Calculated properties

| Compound | Symmetry | Case | Method | Remark | Result | lab value |
|---|---|---|---|---|---|---|
| AlIn3N4 | P-43m | lattice fixed to that of Ga3AlN4 | PBEsol | - | theoretical direct band gap 1.391 eV | - |
| perovskite MoO3Sr | Pm-3m | - | PET-OMat-S (machine-learned potential) | without LO-TO splitting | ω_max(Γ) 564 cm^-1 | - |
| MgZnO2 | P3m1 | +2% biaxial strain in the (0001) plane | PBEsol | - | atomic volume 12 A^3/atom | - |
| Ga2Al2BP5 | R3m | - | PBE | - | theoretical direct band gap 0.771 eV | - |
| ClScTe | - | sheet, +2.4% in-plane uniaxial strain perpendicular to the shortest lattice vector | r2SCAN | - | lowest q = 0 optical phonon frequency ν_opt (minus sign if imaginary) 31.41 cm^-1 | - |
| AlGa3O6 | R3 | (0001) plane strained biaxially by +3% | GFN1-xTB (tight binding) | - | atomic volume 11 A^3/atom | - |
| La2CdMoO6 | R-3 | -3% biaxial strain in the (0001) plane | PBEsol | - | magnetic moment 0.2 μB per atom | - |
| TiSiC2 | P3m1 | - | optB88-vdW | - | theoretical electronic band gap 1.2 eV | - |
| Ir7Ni | C2/m | +2.4% biaxial strain in the (100) plane | PBEsol | - | density of states within about 0.2 eV of the Fermi energy 1.172 states/eV per atom; strain-induced change in total energy 35.54 meV atom⁻¹; average in-plane stress (tensile positive) 16.30 GPa | - |
| InN3Sc2 | Immm | - | PBEsol | doubtful | m_h* (harmonic average over directions) 0.579 m_0 | - |
| MoTaW | Fmm2 | (001) plane strained biaxially by +3% | EAM (force field) | - | atomic volume 17 A^3/atom | - |
| C2NbTa | R-3m | - | PET-OMat-S (machine-learned potential) | - | atomic volume 11 A^3/atom | - |
| Cu5S4Te | Cm | - | PET-MAD-S 1.6 (machine-learned potential) | - | atomic volume 19 A^3/atom | - |
| CSiTi4 | Imma | - | PET-OMAD-S (machine-learned potential) | - | lowest q = 0 optical phonon frequency ν_opt (minus sign if imaginary) -44.44 cm^-1 | - |
| AlBInN3 | P21 | -2.4% axial strain in the [010] direction | MACE-MPA-0 (machine-learned potential) | - | atomic volume 10 A^3/atom | - |
| Ge3N4 | I-43d | (111) plane strained biaxially by -1.5% | PBEsol | - | strain-induced change in total energy 7.155 meV atom⁻¹; average in-plane stress (tensile positive) -6.877 GPa | - |
| α-Zr | - | - | LDA | - | atomic volume 22 A^3/atom | volume 23.28 Å³/atom (diffraction) |
| MgCdTe2 | P3m1 | - | PBE | - | lowest q = 0 optical phonon frequency ν_opt (minus sign if imaginary) 31.79 cm^-1 | - |
| hexagonal close-packed Ir | - | (0001) plane strained biaxially by -2% | AM05+SOC | - | density of states within about 0.2 eV of the Fermi energy 1.123 states/eV per atom | - |
| Cd4Se3Te | P4/mmm | - | HSE06 | - | theoretical electronic band gap 0.0 eV | - |
| Al2AsInSb2 | P3m1 | - | revPBE+D3(BJ) | - | effective mass of electrons 0.06 m_0 | - |
| Be3HgS3Se | P3m1 | - | PBE | - | theoretical direct band gap 0.179 eV | - |
| MoPtSe2Te2 | P3m1 | - | rev-vdW-DF2 | - | atomic volume 24 A^3/atom | - |
| PtReSe4 | P2/m | - | rev-vdW-DF2 | - | density of states within about 0.2 eV of the Fermi energy 0.598 states/eV per atom | - |
| BiCaEu | I4/mmm | - | SevenNet-0 (machine-learned potential) | - | G_VRH 9.09 GPa; E_VRH 24.27 GPa; elastic tensor component C11 28.92 GPa; elastic tensor component C12 18.75 GPa; elastic tensor component C13 20.39 GPa; elastic tensor component C33 54.78 GPa | - |
| Mo3NbS6Se2 | Pm | - | r2SCAN+rVV10 | doubtful | density of states within about 0.4 eV of the Fermi energy 0.243 states/eV per atom | - |
| Co2NiSi2V | P21/m | +1% [001] uniaxial strain, lateral dimensions fixed | LAK | - | density of states within about 0.4 eV of the Fermi energy 0.755 states/eV per atom | - |
| GaGeSbTe4 | - | sheet, biaxial in-plane strain ε = +2.4% | PBEsol | doubtful | ionisation energy 4.6 eV | - |
| Ni9Pt2Co | P4/mmm | - | PBEsol | - | magnetic moment 0.7 μB per atom | - |
| Cd8SSe4Te3 | P3m1 | - | Stillinger-Weber (force field) | - | elastic tensor component C44 24.46 GPa | - |
| Ni3Al | Fm-3m | - | PBE | - | length of lattice vector a 5.672 Å; theoretical density 7.390 g/cm^3; mean NN distance 2.456 Å | Ni3Al (Pm-3m): density 7.5 g/cm³ |
| Fe10Mo2Y | Immm | - | PBE | - | atomic volume 13 A^3/atom | - |